Simulation summary

Ga3 N2 Y7 [P2/m], Cd substituting for Ga (16-fold site), sublattice concentration 1/6 by r2SCAN+D3(BJ)-ATM+SOC (remark: doubtful: it includes the strain energy of another functional's geometry) -> substitution energy 0.54 eV
Nb4 Ti1 [C2/m] by PBEsol -> bulk modulus 169 GPa
BaSi2 [P6/mmm], Li substituting for Si, 1 in 24 by r2SCAN+rVV10 -> density of states within about 0.4 eV of the Fermi level 0.438 states/eV per atom
Ti4MoC5 [R-3m], Zr substituting for Ti (site 1 of 2), 25% Zr by PBEsol+DMFT -> largest lasting moment of a d shell in the paramagnet 0.091 μB, largest instantaneous moment of a d shell 1.729 μB
delafossite silver indium oxide [R-3m], Hg substituting for In, sublattice concentration 1/7 by r2SCAN (remark: doubtful) -> net spin moment of the cell 1 μB
Al1 As2 Ga3 In2 Sb4 [C222] by PBEsol -> density of states within about 0.4 eV of the Fermi level 0.392 states/eV per atom
Cu3 S3 Se1 V1 [R3m], Sb substituting for S, sublattice concentration 1/12 by r2SCAN -> substitution energy 2.43 eV
La1 O2 Sb1 Y1 [I4mm] by r2SCAN -> volume 21.3 Å³/atom
Sc5In3N8 [Pmmm], neutral Sc vacancy (site 2 of 2), 32-atom cell by r2SCAN -> calculated widest gap near the Fermi level 1.294 eV, calculated gap between filled and empty levels 0.000 eV
Hf1 Ni2 Si2 Ti1 [R3m] by LDA -> hole mass (harmonic mean over directions) 0.937 m_e
Al3 Cr4 [I4/mmm], Zn substituting for Al (next to 8 Al and 6 Cr), sublattice concentration 1/15 by PBEsol -> substitution energy 0.52 eV
S7 Sn4 Te1 [P3m1], 2D slab, 1-layer slab by HSE06+D3 (remark: doubtful) -> ionization potential 6.75 eV
Ge1 N1 Sr2 Zn1 [P-1], neutral vacancy on the Zn sublattice, 30-site supercell by r2SCAN -> density of states within about 0.4 eV of the Fermi level 0.178 states/eV per atom
Mo3 S2 Te6 W1 [Cm], neutral vacancy on the Te sublattice (site 5 of 6), supercell size: 24 atoms, reference: pure elements by LDA (remark: doubtful: it includes the strain energy of another functional's geometry) -> formation energy 3.16 eV
Cu2 Se3 Si1(010) surface [Cc], slab thickness = 5.8 Å by PBEsol+U -> calculated band gap 0.00 eV
Al1 Au1 S2 [Ibam] by vdW-DF2 -> volume 24.3 Å³/atom
Pb4 Se3 Sn2 Te3 [P1], neutral vacancy on the Se sublattice (site 1 of 3), 24-site supercell by PBEsol -> mean outward shift of the defect site's first shell of neighbours -0.058 Å, largest shift of a host atom 0.270 Å
B2 Ni5 Zr1 [Immm] by EV93 -> density of states within about 0.2 eV of the Fermi level 0.437 states/eV per atom
Al3 Ru1 Ta2 [P6_3/mmc] by PBEsol -> calculated band gap 0.00 eV
Hf10Ga6C [P-31m], (11-20) surface, 7.9 Å film by PBEsol -> work function 4.52 eV
Au2 Sc1 Zn1(110) surface [Fm-3m], slab thickness = 4.6 Å by PBEsol -> surface energy 1.17 J/m2
Co1 Zr2 [I4/mcm] by r2SCAN -> bulk modulus 122 GPa [measured: bulk modulus = 100 GPa (tetragonal CuAl2-type, 303 K, high-pressure synchrotron XRD)]
MgCd4Te5 [R3m], (11-20) surface, 9.2 Å film by PBEsol -> ionization potential 5.40 eV
γ-potassium carbonate, neutral vacancy on the K sublattice (12-fold site), supercell size: 24 atoms, reference: pure elements by MACE-MPA-0 (machine-learned potential) (remark: doubtful: it relaxed to a cell whose proportions differ from the given one's by over 8%) -> formation energy 2.77 eV